First-principles data

- SnSSe, sheet, +1.5% biaxial strain in its plane: r²SCAN+D3(BJ) effective mass of electrons 0.35 m_0
- GaVS2Se2 (No. 6): PBE+D3(BJ) magnetization M 0.05 μB/atom
- ordered Mg0.5Zn0.5O (No. 156), P3m1 ordered phase, 33% dissimilar pairs: DFT (PBE) heat of formation -2.05 eV/atom
- Si6C5Ge (No. 156): rVV10 (remark: doubtful) electronic density of states near the Fermi level (within about 0.4 eV) 0.150 states/eV per atom
- VTaC2 (P4/mmm): r2SCAN meta-GGA heat of formation -0.61 eV/atom
- K2TaNbO6 (No. 123), +1.2% axial strain in the [001] direction: DFT (PBE) atomic volume 13.2 Å3/atom
- In2AlGaN4 (P3m1): GW (G0W0 from PBE) calculated smallest direct gap 1.355 eV
- In2AlP2As (Cm), -2% uniaxial strain along [010]: DFT-LDA strain energy 3.008 meV per atom, uniaxial stress σ (positive in tension) -2.015 GPa
- Ge5SiN8 (R-3m), +2% biaxial strain in the (10-10) plane: DFT (PBEsol) lattice parameter c 14.38 Å, calculated density 5.993 g cm⁻³, average nearest-neighbor distance 1.927 Å, distance from germanium to the closest atom in its first coordination shell 1.902 Å, longest Ge bond length in the first coordination shell 2.025 Å, strain perpendicular to the (10-10) plane -0.874 %
- PtNi6CuAl8 (No. 47), -1% axial strain in the [001] direction: DFT-LDA longest Ni bond length in the first coordination shell 2.473 Å, average transverse strain 0.432 %
- BiSbTe3 (No. 8): PBE+D3(BJ) relative energy vs. P2/m ordering 0.853 meV per atom
- ordered Ge0.25Si0.75O2 (No. 12), +3% (100) biaxial strain: DFT (PBE) effective mass of electrons 0.37 m_0
- MgZn2O3 (No. 156), +2.25% (0001) biaxial strain: DFT-LDA calculated smallest direct gap 1.116 eV; vs measured: MgZn2O3 (alloy, P63mc): band gap = 3.99 eV (film, optical transmission)
- WTiO4 (No. 119), +3% (001) biaxial strain: PBEsol+U electronic density of states near the Fermi level (within about 0.2 eV) 0.408 states/eV per atom
- Sb2SeTe2, freestanding sheet, uniaxial strain of -1.5% parallel to the shortest primitive vector: r²SCAN+D3(BJ) (remark: doubtful) IP 5.04 eV
- Ga4SeS3, sheet, +1.6% uniaxial strain in its plane, at right angles to a shortest lattice vector, other dimensions held: DFT-LDA (remark: doubtful) electron affinity χ 4.16 eV
- rock-salt TiN (Fm-3m): DFT (PBE) electronic density of states near the Fermi level (within about 0.2 eV) 0.406 states/eV per atom, average Fermi velocity 7.277 10⁵ m/s, Voigt–Reuss–Hill shear modulus 184.5 GPa, Young's modulus E in the Hill approximation 452.7 GPa, single-crystal elastic constant C11 570.0 GPa, single-crystal elastic constant C12 129.1 GPa; vs measured: shear modulus = 173 GPa (Brillouin scattering), Young's modulus = 440 GPa, C11 = 625 GPa (cubic), C12 = 171 GPa (cubic)
- delta′-NbN (P63/mmc), started as NiAs type: DFT-LDA electronic density of states near the Fermi level (within about 0.2 eV) 0.288 states/eV per atom, average Fermi velocity 4.779 10⁵ m/s, energy relative to the WC-type phase 151.8 meV per atom
- ReNiP (F-43m): DFT (PBEsol) calculated density 11.27 g cm⁻³, average nearest-neighbor distance 2.363 Å, length of lattice vector a 5.458 Å, ⟨d⟩ from the P site to its 4 NNs 2.363 Å
- Zn2SnGeO6 (No. 146): MACE-MPA-0 (machine-learned potential) atomic volume 11.1 Å3/atom
- In2GaAl3N6 (No. 8): DFT (PBE) (remark: doubtful: it includes the strain energy of another functional's geometry) heat of formation -0.64 eV/atom
- PdNiGe2 (Pmn21), +3% uniaxial strain along [001]: DFT (PBEsol) atomic volume 14.7 Å3/atom
- SiTiN2F2 (No. 65), at the lattice parameters of SiGeN2F2: PBE+D3(BJ) (remark: doubtful) magnetization M 0.06 μB/atom
- β-Ge3N4 (P63/m), +1% uniaxial strain along [0001]: HSE06@PBE calculated smallest direct gap 3.257 eV